hexagonal KZnP (P6_3/mmc, No. 194)
functional: DD-RSH-CAM with spin-orbit coupling
calculated VBM–CBM gap: 1.96 eV

Rb3(N3)Br2 (C2/m)
functional: r²SCAN
calculated VBM–CBM gap: 4.53 eV

orthorhombic LiSbS2 (Fdd2, No. 43)
functional: DD-r2SCANH with spin-orbit coupling
calculated VBM–CBM gap: 0.72 eV

tetragonal Li4ZnO3 (I-4m2, No. 119)
functional: r2SCAN+rVV10
calculated VBM–CBM gap: 3.69 eV

cubic Li2InBi (Fm-3m, No. 225)
functional: HSE
calculated VBM–CBM gap: 0.00 eV

rock-salt CuBr
functional: HSE
calculated VBM–CBM gap: 1.98 eV
observed: CuBr (F-43m): band gap 3.07 eV (1.6 K)

RbGaSn2O6 (C2/m)
functional: an optimally tuned hybrid with spin-orbit coupling
calculated VBM–CBM gap: 5.11 eV

rhombohedral Li4SrP2 (R-3m, No. 166)
functional: HSE
calculated VBM–CBM gap: 1.64 eV

orthorhombic In3AsSe2I2 (Imm2, No. 44)
functional: DD-r2SCANH with spin-orbit coupling
calculated VBM–CBM gap: 1.63 eV

Sr2PbWO6 (P21/c)
functional: DD-r2SCANH with spin-orbit coupling
calculated VBM–CBM gap: 3.03 eV

Cs2PdS2 (Immm)
functional: r2SCAN+rVV10
calculated VBM–CBM gap: 1.27 eV

tetragonal Cs2BiInBr6 (I4/m, No. 87)
functional: HSE
calculated VBM–CBM gap: 1.12 eV

trigonal CdGeO3 (P-31c, No. 163)
functional: HSE
calculated VBM–CBM gap: 3.19 eV

hexagonal AgI (P-6m2, No. 187)
functional: r2SCAN+D4
calculated VBM–CBM gap: 1.89 eV
observed: AgI (P63mc): band gap 2.8 eV

K2LuScS4 (P-3m1)
functional: HSE
calculated VBM–CBM gap: 3.04 eV

tetragonal CsLiCl2 (P4/nmm, No. 129)
functional: DD-r2SCANH with spin-orbit coupling
calculated VBM–CBM gap: 8.65 eV